DFT results

| crystal | symmetry | system | functional | remark | result | experimental value |
|---|---|---|---|---|---|---|
| monoclinic CaFeMo₂O₈ | P2/c | - | r2SCAN+U | the magnetic order is undecided | magnetic moment 0.33 μB/atom | - |
| triclinic Rb₂PdClF₃ | P1 | - | r2SCAN meta-GGA | - | volume 23.7 Å³/atom | - |
| rhombohedral NiMn(BO₃)₂ | R3̄ | - | r2SCAN+U | - | formation energy -2.15 eV/atom | - |
| cubic stannous telluride | - | - | PBEsol, at 300 K with vibrations | - | volume at 300 K with vibrations by PBEsol 31.60 Å³ per atom | volume 31.55 Å³/atom (diffraction) |
| monoclinic NaNbV₂O₈ | C2/m | - | r2SCAN+rVV10 | - | shear modulus 29 GPa; Young's modulus 71 GPa | - |
| rhombohedral KTl₂O₂F₃ | R3̄m | - | r2SCAN+rVV10 | - | density 6.36 g/cm³; energy above competing phases 159 meV/atom; cohesive energy 3.45 eV/atom | - |
| cubic Na₂PdTe | Fm3̄m | spin-restricted | r2SCAN+rVV10 | - | volume 21.7 Å³/atom | - |
| monoclinic Na₂TlInF₆ | Pc | - | r2SCAN meta-GGA | - | volume 14.9 Å³/atom | - |
| Rb2MgCrF6 | P4/mmm | - | r2SCAN+U | - | formation energy -3.20 eV/atom | - |
| NaSrAs | P-62m | - | HSEsol | - | magnetic moment 0.00 μB/atom | - |
| trigonal potassium hexachlorotantalate(V) | P312 | - | HSE06 hybrid DFT | - | computed band gap 4.17 eV | - |
| monoclinic LiMoF₄ | C2/m | - | r2SCAN meta-GGA | - | volume 12.3 Å³/atom | - |
| monoclinic LaSiP₃ | P2₁ | - | r2SCAN meta-GGA | - | volume 22.2 Å³/atom | - |
| rhombohedral Mn₅Rh₇Te₂ | R3̄m | - | r2SCAN meta-GGA | - | anisotropy field in r2SCAN 0.5 T; magnetic hardness κ in r2SCAN 0.43; bound on the energy product in r2SCAN 378 kJ/m³; magnetisation μ0M in r2SCAN 1.43 T | - |
| monoclinic K₄V₅O₁₄ | C2 | - | r2SCAN+rVV10 | - | density 2.93 g/cm³; energy above competing phases 32 meV/atom; cohesive energy 5.53 eV/atom | - |
| tetragonal dipotassium tetrabromopalladate | P4/mmm | - | r2SCAN+rVV10 | - | volume 32.6 Å³/atom | volume 33.79 Å³/atom (diffraction) |